Simulation summary

PBEsol gives wurtzite cadmium oxide a C44 of 17.85 GPa, a Poisson's ratio from the Hill-averaged bulk and shear moduli of 0.425, an isotropic aggregate VP of 4.360 km s⁻¹, an isotropic aggregate VS of 1.575 km s⁻¹ and an elastic Debye temperature θD of 210.0 K. In experiments on CdO (NaCl type, Fm-3m), the Debye temperature is 255 K (298 K, diffraction, X-ray Debye-Waller factors).
MACE-MPA-0 (machine-learned potential) predicts that Lu2O4Zn (I4/mmm) has an E_f of -2.76 eV/atom.
PBEsol gives BrCdSbSn (Pmmn) (+1.5% axial strain in the [010] direction) a near-Fermi-level density of states (DOS, window half-width ≈ 0.2 eV) of 0.273 states/eV per atom, an energy relative to the unstrained structure of 0.566 meV/atom and an applied uniaxial stress (σ > 0 for tension) of 0.364 GPa.
LDA predicts that scandium aluminate (Pm-3m) has a volume of 9.2 Å³ per atom. Measurements on ScAlO3 (Pnma) find a volume of 9.30 Å³/atom (diffraction).
PBE gives O9TeW2 (Cmmm) (under +1.5% shear between [001] and [010]) a theoretical direct band gap of 1.391 eV.
PBEsol predicts that C2HfTa (R-3m) has a volume of 11.5 Å³ per atom.
PBE+D3(BJ) gives In4SSeTe2 (P3m1) (under biaxial strain of +1.5% in the (0001) plane) a volume of 32.1 Å³ per atom.
PET-OMAD-S (machine-learned potential) predicts that Heusler TiFe2Sn (Fm-3m) (-0.5% biaxial strain in the (001) plane) has a lowest zone-centre optic mode frequency (negative when imaginary) of 228.8 1/cm.
PET-OMat-S (machine-learned potential) predicts that C2PbSi2Sn (P3m1) (remark: doubtful: it includes the strain energy of another functional's geometry) has an E_f of 0.08 eV/atom.
PBE gives GeIn2S2Te2 (Imm2) (lattice fixed to that of GeBi2S2Te2) a nearest-neighbor distance averaged over all atoms of 2.610 Å and an average distance from the In site to its first coordination shell of 2.960 Å.
PBEsol predicts that Li3Ti (Pm-3m) (remark: without LO-TO splitting) has a highest Γ-point phonon frequency of 384 1/cm.
PBEsol gives β-iron monoboride (under biaxial strain of -0.75% in the (001) plane) a near-Fermi-level density of states (DOS, window half-width ≈ 0.2 eV) of 0.799 states/eV per atom, a spin polarization near the Fermi level of -72.74 % and a maximum atom-resolved spin moment of 1.234 μ_B. Experimentally, unstrained FeB (Pnma) has an ordered moment of 1.1 μB (for Fe, 4 K, magnetisation).
PBE predicts that ReSe4Ta (P-6m2) (at 1.5 gigapascals) has a near-Fermi-level density of states (DOS, window half-width ≈ 0.2 eV) of 0.786 states/eV per atom.
PBEsol predicts that CdMg2O6Zn3 (Cm) (-2.25% axial strain in the [001] direction) (remark: without LO-TO splitting) has a highest Γ-point phonon frequency of 576 1/cm.
PBE predicts that Fe4LuTb (F-43m) has a near-Fermi-level density of states (DOS, window half-width ≈ 0.2 eV) of 0.552 states/eV per atom, a spin polarization near the Fermi level of 2.14 % and a maximum atom-resolved spin moment of 7.982 μ_B.
r2SCAN predicts that C4Ta3W (C2/c) has a near-Fermi-level density of states (DOS, window half-width ≈ 0.4 eV) of 0.298 states/eV per atom and a relative energy taking the C2/m atomic ordering with 46% unlike-species pairs as zero of 5.858 meV/atom.
PBE+D3 predicts that BrHgP (Cm) (remark: doubtful: it includes the strain energy of another functional's geometry) has an E_f of -0.09 eV/atom.
GFN1-xTB (tight binding) gives 2H-tungsten diselenide (+3% axial strain in the [11-20] direction) (remark: without LO-TO splitting) a highest Γ-point phonon frequency of 306 1/cm. Experimentally, unstrained WSe2 (P63/mmc) has a highest zone-centre phonon of 310 cm⁻¹ (resonant Raman scattering).
PBE0@PBE predicts that AlGaInN3 (Cm) has a theoretical band gap of 3.05 eV.
PBE predicts that PPt6Sb (I4mm) has an E_f of -0.11 eV/atom.
MEAM (force field) gives CoCu (P-6m2) (ε = +1.6% along [11-20], all other strain components zero) an energy relative to the unstrained structure of 2.575 meV/atom and an applied uniaxial stress (σ > 0 for tension) of 4.349 GPa.
optB88-vdW predicts that CIn (Fm-3m) has a near-Fermi-level density of states (DOS, window half-width ≈ 0.2 eV) of 0.553 states/eV per atom and a Fermi-surface average of vF of 7.439 10⁵ m/s.
PBE predicts that P4TlY3Zn (P-43m) (under biaxial strain of +0.8% in the (001) plane) has a volume of 30.6 Å³ per atom.
PBEsol gives RbLaAsCl (R3m) (+0.5% biaxial strain in the (0001) plane) a unit-cell edge length a of 4.454 Å, a lattice parameter c of 23.02 Å, a D_calc of 4.216 g/cm³, a nearest-neighbor distance averaged over all atoms of 3.089 Å, a shortest As–X distance (X in the first shell) of 2.895 Å and a distance from As to its farthest first-shell neighbor of 2.895 Å.